Simulation summary

We ran mBJ on Ge2SnN4 in R3m, No. 160 and found that its CBM effective mass is 0.19 mₑ.

When cubic PbTiO3 in Pm-3m is calculated with revPBE, the computed bandgap energy is 1.66 eV.

We ran rigid-ion Morse (force field) on GeSi2O6 in C222 (+2.4% biaxial strain in the (100) plane) and found that its strain-induced change in total energy is 10.32 meV atom⁻¹ and its half-trace of the in-plane stress tensor (compression negative) is 4.640 GPa.

When indium monosulfide in C2/m, No. 12 is calculated with CHGNet 0.3.0+D3(BJ) (machine-learned potential) (remark: doubtful: it relaxed to a cell whose proportions differ from the given one's by over 8%), the lowest q = 0 optical phonon frequency ν_opt (minus sign if imaginary) is 29.85 cm-1.

When w-BN in P63mc (+1% uniaxial strain along [0001]) is calculated with non-SCC DFTB (tight binding), the V/N is 6.4 Å3/atom. Experimentally, unstrained BN (F-43m) has a volume of 5.91 Å³/atom (diffraction).

We ran DFT-r2SCAN on YSc4N5 in Immm, No. 71 (+0.8% biaxial strain parallel to (001)) and found that its V/N is 12.3 Å3/atom.

When Cs3LuF3Br3 in R3m, No. 160 (at a pressure of 1 GPa) is calculated with DFT-PBEsol, the computed minimum direct band gap is 4.187 eV.

When a two-dimensional crystal of Re2S3Se is calculated with DFT-PBEsol, the N(E) within ~0.2 eV of E_F is 0.248 states/eV per atom.

We ran PET-MAD-S 1.6 (machine-learned potential) on AlGe2TaO6 in Fm-3m (at 8 GPa) and found that its V/N is 10.9 Å3/atom.

We ran GFN1-xTB (tight binding) on hexagonal close-packed ruthenium (-1.6% biaxial strain parallel to (10-10)) and found that its V/N is 13.7 Å3/atom. Experimentally, unstrained Ru (P63/mmc) has a volume of 13.55 Å³/atom (diffraction).

When Hf3ZrS3Se5 in P3m1, No. 156 (+2.4% biaxial strain parallel to (0001)) is calculated with HSE06@PBE, the computed minimum direct band gap is 2.163 eV.

We ran PET-MAD-S 1.6 (machine-learned potential) on a sheet of Hf3ZrSe8 (+1.5% uniaxial strain along a shortest lattice vector) and found that its strain-induced change in total energy is 1.707 meV atom⁻¹ and its uniaxial membrane stress (negative in compression) is 0.895 N/m.

We ran PBEsol+D3 on CaMgRb2F6 in Fm-3m (+0.5% uniaxial strain along [001]) and found that its computed bandgap energy is 6.55 eV.

When wolframite-type ScNbO4 in P2/c is calculated with DFT-PBEsol, the VRH shear modulus G is 65.30 GPa, the Hill-averaged Young's modulus is 174.2 GPa, the Poisson's ratio (Hill) is 0.334, the aggregate compressional wave velocity V_P is 7.346 km s⁻¹ and the polycrystalline transverse sound velocity is 3.668 km s⁻¹.

When SiGe in Pmm2 (-1.5% biaxial strain in the (001) plane) is calculated with DFT-r2SCAN, the lowest q = 0 optical phonon frequency ν_opt (minus sign if imaginary) is 75.32 cm-1.

When a two-dimensional crystal of SnSSe (with the lattice vectors of PtSSe) is calculated with DFT-PBE (remark: doubtful), the IP is 5.99 eV.

When TiMo in Cmmm, No. 65 (-0.8% axial strain in the [010] direction) is calculated with DFT-PBE, the V/N is 15.9 Å3/atom.

We ran DFT-PBEsol on GaAlPSb in R3m, No. 160 and found that its E_form is -0.22 eV per atom.

When WMo3Te8 in P-6m2, No. 187 is calculated with MS2 (remark: doubtful: it includes the strain energy of another functional's geometry), the E_form is -0.23 eV per atom.

We ran GFN1-xTB (tight binding) on AlGa5N6 in Cm and found that its lowest q = 0 optical phonon frequency ν_opt (minus sign if imaginary) is 96.77 cm-1.

We ran DFT-r2SCAN on HfSnPtSe6 in P3m1, No. 156 (+2% axial strain in the [1-100] direction) (remark: doubtful: so small a gap may close between the k-points) and found that its computed bandgap energy is 0.02 eV.

We ran BLYP+D3(BJ) on KLaSn2O6 in P4/mmm, No. 123 (+1% biaxial strain parallel to (110)) and found that its strain-induced change in total energy is 2.432 meV atom⁻¹ and its half-trace of the in-plane stress tensor (compression negative) is 2.746 GPa.

When rubidium hydrogen sulfate in P21/c, No. 14 is calculated with DFT-PBEsol, the VRH shear modulus G is 7.25 GPa, the Hill-averaged Young's modulus is 18.78 GPa, the Poisson's ratio (Hill) is 0.296, the aggregate compressional wave velocity V_P is 2.908 km s⁻¹ and the polycrystalline transverse sound velocity is 1.565 km s⁻¹.

We ran MACE-MPA-0 (machine-learned potential) on lutetium niobate in P2/c, No. 13 and found that its incompressibility is 148 GPa.